We ran GGA-PBE on neutral Liᵢ in AlBi₂ScO₆ in No. 146 (40-atom cell, μi = μi(pure element)) (remark: doubtful: it includes the strain energy of another functional's geometry) and found that its defect formation energy is 1.6 eV.

When the wurtzite cadmium(II) telluride(101̄0) surface in No. 186 (slab thickness = 4.0 Å) is calculated with PW91, the ionization energy is 5.4 eV. In experiments on CdTe (F-43m), the ionisation energy is 5.9 eV (photoemission threshold).

We ran GGA-PBEsol on TiZrNbHfO₈ in No. 6 and found that its Hf–neighbour distance averaged over the 7 closest atoms is 2.129 angstrom and its Nb–neighbour distance averaged over the 7 closest atoms is 2.089 angstrom.

We ran GGA-PBEsol on a (100)-oriented surface of dicobalt carbide (Co₂C) in No. 58 (slab thickness = 10.8 Å) and found that its work function Φ is 4.7 eV.

We ran PET-OMat-S (machine-learned potential) on SrHfRu2Ge2 in Pmn21 and found that its ΔHf is -0.4 eV per atom.

When Ni2TlS2 in I4/mmm is calculated with DFT-LDA, the volume per atom is 17 Å3/atom. In the lab, it shows a volume of 18.36 Å³/atom (diffraction).

We ran GGA-PBE on the Cs₄PBr(112̄0) surface in No. 166 (slab thickness = 12.5 Å) and found that its ionization energy is 1.9 eV.

When an ultrathin sheet of indium(II) telluride (InTe) is calculated with PBE0@PBE, the EA is 3.1 eV.

When the (11-20) surface of ZnSiN2 in P3m1 (4.6 Å film) is calculated with HSEsol, the calculated band gap Eg is 2.3 eV.

We ran rVV10 on As_Te (site 2 of 3) in MoVSTe₃ in No. 156 (1/12 substitution) and found that its substitutional energy is 0.6 eV.

We ran SevenNet-l3i5 (machine-learned potential) on Hf₄SnZrO₁₂ in No. 23 and found that its aggregate shear-wave velocity VS is 1.675 km s⁻¹ and its Debye temperature from elastic constants is 192.9 K.

We ran MACE-MPA-0 (machine-learned potential) on a substitutional vanadium impurity at the Ti site (site 1 of 3) in HfTi₃CN₃ in No. 160 (biaxial ε∥ = +4.5% on (0001), doping level 1/12) and found that its substitutional energy is 1.6 eV.

When WReCo2P2 in Pmn21 is calculated with GGA-PBE, the volume per atom is 12 Å3/atom.

We ran HSE on the (11-20) surface of Al2AsSb in R3m (10.5 Å film) and found that its EA is 4.3 eV.

When Zn₂Cd₃MgS₆ in No. 1 is calculated with GGA-PBE, the unit-cell parameter a is 4.041 angstrom, the unit-cell parameter b is 6.615 angstrom and the c lattice constant is 10.74 angstrom.

When an ultrathin sheet of 4Hb-tantalum(IV) selenide (1L) is calculated with PBE+D3(BJ), the work function Φ is 4.6 eV.